First-principles data

In the lab, MoO3 (Pnma) shows a volume of 12.69 Å³/atom (diffraction). According to PBEsol, MoO3 [Cc] has a mean atomic volume of 14 Å3/atom.
According to SG4, As3Bi5Te6 [Pm] has a mean atomic volume of 30 Å3/atom.
According to PBEsol, intermetallic Nb6VPt [I4/mmm] has a mean atomic volume of 17 Å3/atom.
At the PET-OMat-S+D3(BJ) (machine-learned potential) level, MoS3TeW [Pm] shows a mean atomic volume of 19 Å3/atom.
According to r2SCAN, titanium niobium vanadium silicide (Ti4NbVSi4) [P4/m] has a mean atomic volume of 15 Å3/atom.
According to PBEsol, Al4As3In2P3 [Cm] has a mean atomic volume of 23 Å3/atom.
According to rev-vdW-DF2, GeSSe3Zr [P1] has a mean atomic volume of 24 Å3/atom.
According to PBEsol, Cd4ZnSTe4 [Imm2] has a mean atomic volume of 31 Å3/atom.
According to PET-OMat-S (machine-learned potential), LaTeCl [P4/nmm] has a mean atomic volume of 29 Å3/atom.
At the r2SCAN level, GeHf2SiTi [Pmc21] shows a mean atomic volume of 17 Å3/atom.
At the r2SCAN level, MgZr3Ti2 [P4/mmm] shows a mean atomic volume of 21 Å3/atom.
According to PET-OMat-S (machine-learned potential), ScPtNiSn [F-43m] has a mean atomic volume of 17 Å3/atom.